Computed values

Task: estimate the PBE+D3(BJ) result for monoclinic CuGaH4O4 in P2/m.
Answer: crystal density 3.955 g/cm3, mean nearest-neighbor separation 1.204 Å, lattice parameter a 4.530 Å, b lattice parameter 3.159 Å, c lattice constant 5.910 Å and conventional unit-cell parameter β 92.41 °

Task: estimate the PET-OMat-S (machine-learned potential) result for tetragonal S2SeSn3 in I4/mmm.
Answer: lowest ω_opt(Γ) (< 0 if imaginary) -61.59 cm⁻¹

Q: What does DFT-PBE give for rhombohedral HLiO6Ta2 in R3 (remark: doubtful)?
A: The electron band mass is 1.46 m₀.

Task: estimate the DFT-r2SCAN result for HfNbCN in R3m (+3% uniaxial strain along [1-100], other dimensions held).
Answer: calculated energy band gap 0.0 eV

Q: What does RPBE give for cubic Ba2CoMoO6 in Fm-3m?
A: The total magnetic moment per atom is 0.3 μ_B/atom.

Task: estimate the r²SCAN+D4 result for NaLiS2 in P63/mmc.
Answer: calculated minimum vertical band gap 1.815 eV

Q: What does DFT-PBEsol give for trigonal ordered Mg0.5Zn0.5O in P3m1 (-1.5% equibiaxial strain in (0001))?
A: The total (electronic + ionic) dielectric constant is 7.

Measurements on Cu2O (Pn-3m) find a band gap of 2.17 eV (cuprite).
Task: estimate the DFT-HSE06 result for cuprite Cu2O.
Answer: calculated minimum vertical band gap 2.221 eV

Q: What does DFT-PBE give for cubic Co4MoTa in F-43m?
A: The average volume per atom is 12 Å³/atom.

Q: What does RPBE give for a 2D slab of ordered BiBr0.5I0.5Cl2 (strained +1.5% along both in-plane axes)?
A: The hole effective mass (harmonic mean over directions) is 3.076 m₀.

Task: estimate the MACE-MPA-0 (machine-learned potential) result for monoclinic GeIrNiSi in Pm.
Answer: polycrystalline shear modulus in the Voigt-Reuss-Hill approximation 72.51 GPa and Hill-averaged Young's modulus 190.5 GPa

Q: What does DFT-HSE06 give for orthorhombic ordered TlGaSe0.5Te1.5 in Pma2?
A: The calculated energy band gap is 0.7 eV.